First-principles data

* rock salt scandium monoselenide: r2SCAN meta-GGA modulus of elasticity in shear 45 GPa, E-modulus 115 GPa
* KGaAl₂SnP₄ (#156), temperature: 300: Boltzmann equation in PET-MAD, on a structure that the potential relaxed and DFT didn't κC/(κP + κC) at room temperature (phonon BTE, ML potential) 0.82 %, four-phonon scattering rate normalized to the total rate for heat-carrying phonons at room temperature (BTE with MLP force constants) 12.0 %, κ-weighted median phonon MFP (MLIP, BTE, 300 K) 35.9 nm, a-axis lattice thermal conductivity at room temperature (BTE, machine-learned potential) 14.69 W/m-K, κ_lat along the b axis at room temperature from the phonon Boltzmann equation with a machine-learned potential 14.69 W/m-K, κL along c at room temperature (MLIP-BTE) 2.67 W/m-K
* Sr4Mn3O10 (Cmce), temperature: 300: HSE06 hybrid DFT fractional four-phonon scattering rate Γ4/Γ_tot of heat-carrying phonons at room temperature from the HSE06 Boltzmann transport equation (BTE) 14.7 %, phonon mean free path at 50% cumulative lattice thermal conductivity at room temperature (BTE, HSE06) 3.8 nm
* Cu3Se4 (R-3m), (10-14) surface: r²SCAN+rVV10 WF 5.61 eV
* indium tungsten oxide (In₂WO₄) (#164): r²SCAN with independent particles and HSE06's gap, at 589 nm birefringence at 589 nm (if below the direct band gap) 0.156, refractive index n at 589 nm (below the direct band gap) 2.29
* intermetallic Pt₃AuIn₇Sn (#160): r²SCAN+rVV10, for the best-conducting or the mean polarisation lowest plasmon energy ħω_p (highest-conductivity or averaged polarization) 12.93 eV
* calcium yttrium copper oxide (Ca₃YCu₄O₈) (#139): r2SCAN meta-GGA width of the transparency window above the lowest plasmon 0.00 eV, width of the energy window where the principal components of Re ε differ in sign 1.07 eV, metric chroma (C*) 30, L* 51, color coordinate a* 26, CIELAB yellow-blue coordinate b* 15
* sodium copper platinum oxide (NaCuPt₂O₆) (#65): r²SCAN+U formation enthalpy -0.93 eV/atom
* Mg2Zn5Al2O14H14Br4Cl2F4 (P-1), gap: HSE06, wavelength: 589, thickness: 500: HSE06 (with r²SCAN's spin-orbit coupling added) calculated band gap including spin-orbit coupling 2.95 eV, calculated difference between the minimum direct and fundamental band gaps including spin–orbit coupling 0.09 eV
* HgTe2 (P3221): r²SCAN+rVV10 mean atomic volume 32.2 Å3/atom
* titanium niobium silicide (Ti₂NbSi) (#63): r2SCAN meta-GGA magnetization M 0.00 μB per atom
* Hf₂Ta₂CN₃ (#166), (011̄5) slab: r2SCAN meta-GGA WF 3.36 eV
* AgTiO(AsO₄) (#33), (011) slab: r²SCAN+rVV10 (remark: may be polar) γ_surf 1.05 J m⁻²
* Zn₂Si₂AsP₃ (#5): r2SCAN meta-GGA BTE-calculated LTC along the a axis at room temperature using r2SCAN 23.69 W/m-K, r2SCAN lattice thermal conductivity κL in the b direction at room temperature from the phonon Boltzmann equation 20.58 W/m-K, phonon thermal conductivity along the c axis at room temperature from r2SCAN Boltzmann transport calculations 24.70 W/m-K, MFP below which phonons contribute 50% of κ_lat at room temperature (r²SCAN, BTE) 432.4 nm, isotopically pure average lattice thermal conductivity at room temperature (r2SCAN, BTE) 23.92 W/m-K, four-phonon scattering fraction for heat-carrying modes at room temperature from the Boltzmann transport equation with r2SCAN 5.4 %
* intermetallic LiMgPt₆ (#225), (211) slab: r2SCAN meta-GGA γ_surf 1.82 J m⁻²
* wurtzite boron arsenide (#186), temperature: 300: Boltzmann equation in r²SCAN r2SCAN direction-averaged lattice thermal conductivity κL at room temperature 1073.3 W/m-K, worst-direction phonon thermal conductivity kph at room temperature (Boltzmann transport, r2SCAN) 883.56 W/m-K, κph anisotropy ratio (max/min, 300 K, r2SCAN-BTE) 1.32, mean phonon Γ/ω at room temperature (r2SCAN BTE) 0.03 %, fractional contribution of intermode tunnelling to κph at room temperature from the phonon Boltzmann equation in r2SCAN 0.00 %; vs observed: BAs (F-43m): thermal conductivity 1200 W/(m K) (300 K)